First-principles data

Pb₂ZrSnO₆ (P4mm, #99) | DFT-PBE | electron effective mass m* 0.36 m_0
Co (Fm3̄m, #225) | DFT (r2SCAN) | density of electronic states g(E) within roughly 0.2 eV on either side of the Fermi level 0.647 states/eV per atom | mean Fermi velocity ⟨vF⟩ 5.381 10⁵ m/s | near-EF spin polarization -61.14 % | maximum site-projected spin moment 1.892 μB [observed: Co (cubic close-packed (fcc), nanocrystalline, Fm-3m): ordered moment = 1.8 μB (film, 21.6 nm, for Co, 300 K, SQUID magnetometry)]
Cs2TeCl3Br3 (R3m) | r2SCAN+rVV10 | direction-averaged hole mass mh (harmonic mean) 1.691 m_0
ordered W₀.₅Mo₀.₅Se₂, sheet, +2.4% uniaxial strain in its plane, at right angles to a shortest lattice vector | DFT-PBEsol | electron affinity 3.82 eV
LiNO₃ (R3m, #160) | revTPSS (remark: doubtful: it includes the strain energy of another functional's geometry) | E_f -0.80 eV per atom [observed: LiNO3 (trigonal, R-3c): formation enthalpy = -482.3 kJ/mol (298 K)]
KScTi₂O₆ (P4/mmm, #123) | SevenNet-l3i5 (machine-learned potential) (remark: without LO-TO splitting) | maximum zone-center phonon frequency (no LO-TO splitting) 842 cm^-1
gray selenium (Se) | DFT (r2SCAN) (remark: doubtful: it relaxed to a cell whose proportions differ from the given one's by over 8%) | elastic stiffness coefficient c33 80.75 GPa | elastic stiffness coefficient c44 14.33 GPa | νH 0.270 | aggregate compressional wave velocity VP 2.337 km/s | isotropic aggregate VS 1.312 km/s | elastic Debye temperature θD 141.5 K [observed: C33 = 74.1 GPa, C44 = 14.9 GPa (hexagonal, single crystal, 300 K), Poisson's ratio = 0.27 (from measured elastic constants, ultrasonic), longitudinal speed of sound = 3350 m/s (293 K), Debye temperature = 151.7 K (hexagonal, calorimetric, low-temperature limit, below 4 K); Se (amorphous): transverse speed of sound = 0.96 km/s (290 K)]
GaAlPSb (R3m) | PET-OMat-S (machine-learned potential) (remark: without LO-TO splitting) | maximum zone-center phonon frequency (no LO-TO splitting) 412 cm^-1
OsSnSe (Pmn2₁, #31) | vdW-DF-cx | volume 20.1 A^3/atom
ordered In₀.₅Al₀.₅Sb (R3m, #160), at 1.5 GPa | DFT-PBE (remark: without LO-TO splitting) | maximum zone-center phonon frequency (no LO-TO splitting) 309 cm^-1
WC-type MoP, at 10 GPa | PET-MAD-S 1.6 (machine-learned potential) | wavenumber of the lowest-lying optical phonon at the Brillouin zone centre (negative if imaginary) 376.8 cm^-1
ZrSiCSn, sheet, on the lattice of PbSiCSn | PW91 | density of electronic states g(E) within roughly 0.2 eV on either side of the Fermi level 1.202 states/eV per atom
ordered WS₁.₅Te₀.₅ (Pmc2₁, #26), -3.6% uniaxial strain along [100], other dimensions held | r2SCAN+rVV10 | direction-averaged hole mass mh (harmonic mean) 1.067 m_0
Sn₂GePb₇ (Imm2, #44) | DFT-PBEsol | E_f 0.26 eV per atom
ScB₂N₃ (P3m1, #156) | rev-vdW-DF2 | E_f -0.73 eV per atom
In₄AsN₃ (P4̄3m, #215), +0.75% uniaxial strain along [001] | DFT (LDA) | volume 17.9 A^3/atom
EuS (Fm3̄m, #225) | DFT (r2SCAN) | net magnetic moment μ 3.49 μB/atom [observed: saturation moment per atom = 3.45 μB (extrapolated to 0 K)]
Mn₂ZrWO₈ (Amm2, #38) | DFT (r2SCAN) | maximum site-projected spin moment 3.119 μB
YHfC₄ (Pmmm, #47), -0.5% biaxial strain in the (001) plane | DFT-PBEsol | density of electronic states g(E) within roughly 0.2 eV on either side of the Fermi level 0.208 states/eV per atom | strain-induced change in total energy 1.065 meV/atom | average in-plane stress (σxx + σyy)/2 (tensile > 0) -3.258 GPa
NiMoAl₁₀ (P312, #149) | DFT-PBE | lattice parameter a 4.876 angstrom | cell length c 8.927 angstrom | density ρ 3.835 g cm⁻³ | mean nearest-neighbour distance 2.745 angstrom | distance from nickel to the closest atom in its first coordination shell 2.730 angstrom | longest Ni bond length in the first coordination shell 2.815 angstrom
Pb2FeTaO6 (Fm-3m), no spin | optB86b-vdW+U (remark: doubtful: it includes the strain energy of another functional's geometry) | energy relative to the ferromagnetically initialized state 2158 meV per Fe atom
PtCoPd (I4mm, #107), on the lattice of FeCoPd | DFT-PBE | mean nearest-neighbour distance 2.508 angstrom | average distance from the Pt site to its 4 nearest neighbors 2.508 angstrom
ordered Ta₀.₅Nb₀.₅AsO₅ (Pm, #6) | PET-OMat-S+D3(BJ) (machine-learned potential) | wavenumber of the lowest-lying optical phonon at the Brillouin zone centre (negative if imaginary) 44.12 cm^-1
ordered HfSnS₁.₅Se₂.₅, sheet | DFT (LDA) (remark: doubtful: it includes the strain energy of another functional's geometry) | E_f -0.92 eV per atom